Formula  Space group  Case  Functional  Remark  Result  lab value
TiGe2O6  C2, monoclinic  -  PBE  doubtful: it includes the strain energy of another functional's geometry  TiO2–GeO2 mixing energy (P3221 endmembers as reference) -4.049 meV atom⁻¹  -
ordered Hf0.75Zr0.25C  Cmmm, orthorhombic  neutral C vacancy defect (Vac_C) (next to 4 Hf and 2 Zr), pure-element reservoirs, 32-atom supercell  MACE-MPA-0 (machine-learned potential)  -  E_form 1.26 eV  -
In4PAs2Sb  R3m  neutral P-on-Sb antisite, 32-atom cell, from the pure elements  WC  -  E_form -0.35 eV  -
Na5Li3HfO6  R3  -  HSE06  doubtful: it includes the strain energy of another functional's geometry  Li8HfO6–Na8HfO6 mixing energy (R-3 endmembers as reference) 6.688 meV atom⁻¹  -
ScAgP2S6  P-31c  sheet, 2 layers  r2SCAN  -  ionisation energy 6.36 eV  -
ordered Hf0.6Zr0.4N  C2/m, monoclinic  Mo incorporated on the Hf sublattice (Mo_Hf) (site 2 of 2), 1 out of 9  PBE  -  density of states within about 0.4 eV of the Fermi energy 0.291 states/eV per atom  -
HfTiB4  P6/mmm  V substituting for Ti, 1 in 4  PET-MAD-S 1.6 (machine-learned potential)  -  energy of substitution 1.04 eV  -
Sr7Mg  P-6m2, hexagonal  -  PET-OMat-S (machine-learned potential)  -  compression modulus 12 GPa  -
Hf3Zr2Sn  Pmm2, orthorhombic  -  PBEsol  -  formation enthalpy -0.16 eV per atom  -
VCoSi  Pnma, orthorhombic  (100) face, d_slab = 11.8 Å  PET-OMat-S (machine-learned potential)  -  surface energy per unit area 3.05 J/m2  -
NbAs (niobium arsenide)  I4_1md, tetragonal  (110) face, d_slab = 6.1 Å  PBEsol  -  WF 3.90 eV  -
TiCo2Mn  Fm-3m  (110) surface, 6.0 Å film  r2SCAN  doubtful  theoretical energy gap 0.00 eV  -
bcc iron  -  (110) face, d_slab = 5.9 Å  r2SCAN  -  WF 4.96 eV  work function 5.12 eV ((110) face)
covellite CuS  P63/mmc  (0001) surface, 13.5 Å film  PBE  -  density of states within about 0.2 eV of the Fermi energy 0.223 states/eV per atom  -
Mg2Si (magnesium silicide)  Fm-3m, cubic  (111) face, d_slab = 7.3 Å  HSE06@PBE  -  CBM depth below vacuum 2.46 eV  -
antifluorite sodium selenide  Fm-3m, cubic  -  PET-OMAD-S (machine-learned potential)  -  atomic volume 26.0 Å3/atom  volume 26.31 Å³/atom (diffraction)
NbP (niobium phosphide)  I4_1md, tetragonal  (110) face, d_slab = 3.5 Å  HSE06  -  theoretical energy gap 0.00 eV  bulk NbP (non-centrosymmetric tetragonal, I41md): band gap 0 eV (metallic, no gap)
3C-SiC  F-43m  (110) surface, 6.2 Å film, hydrogen-capped  PBE  doubtful: it includes the strain energy of another functional's geometry  surface energy referenced to the bulk and molecular H2 -0.073 J/m2  -
Ag4In  P-6m2  neutral In vacancy, 40-atom cell, In-rich  r2SCAN  doubtful: it includes the strain energy of another functional's geometry  E_form -0.38 eV  -
CrF2 (chromium(II) fluoride)  P2_1/c, monoclinic  Mn incorporated on the Cr sublattice (Mn_Cr), doped at 1 in 12, biaxially strained by -1.2% in the (100) plane  PBEsol  -  theoretical maximum gap around the Fermi energy 0.690 eV; theoretical energy of the lowest unoccupied state relative to the highest occupied state 0.690 eV  -
Ti2GaAs3  P-6m2, hexagonal  (11-20) face, d_slab = 5.4 Å  r2SCAN  -  WF 4.72 eV  -
ZrTi2N3  I4/mmm  neutral Ti vacancy, 30-atom cell, from the pure elements  r2SCAN+SOC  doubtful: it includes the strain energy of another functional's geometry  E_form 2.42 eV  -
pyrite-type palladium diselenide  -  (100) face, d_slab = 12.4 Å  PW91  -  density of states within about 0.2 eV of the Fermi energy 0.453 states/eV per atom  -
ordered Ga0.8Al0.2As  Cm, monoclinic  -  r2SCAN  -  atomic volume 22.8 Å3/atom  -
SnGeSi4  P3m1, trigonal  (11-20) face, 8.1 Å film with H-terminated surfaces  HSE06@PBE  -  theoretical energy gap 1.79 eV  -
SrNi2As2  I4/mmm  (101) surface, 11.4 Å film  PBEsol  -  WF 4.49 eV  -
RuIr  P4/mmm  (110) surface, 5.7 Å film  PBE  -  density of states within about 0.2 eV of the Fermi energy 1.423 states/eV per atom  -
Y4As2S3  P-6m2, hexagonal  -  optB88-vdW  -  formation enthalpy -1.83 eV per atom  -
SiO2 (silica)  I-4, tetragonal  (110) face, d_slab = 18.8 Å  PBE  -  ⟨dNN⟩ 1.611 Å; film thickness measured between the outermost atomic centers 18.27 Å; minimum atomic pair distance r_min 1.526 Å  -
ordered Zr0.5Ti0.5C  R-3m, rhombohedral  neutral Zr vacancy defect (Vac_Zr), pure-element reservoirs, 28-atom supercell  PBEsol  -  E_form 9.05 eV  -
orthorhombic SrCuO2  -  Ba incorporated on the Sr sublattice (Ba_Sr), 1 out of 8  SevenNet-0 (machine-learned potential)  -  energy of substitution 0.40 eV  -
W2Si3Ge  Amm2  -  PET-MAD-S 1.6 (machine-learned potential)  -  lowest zone-center optical phonon frequency (negative if imaginary) 153.3 cm⁻¹  -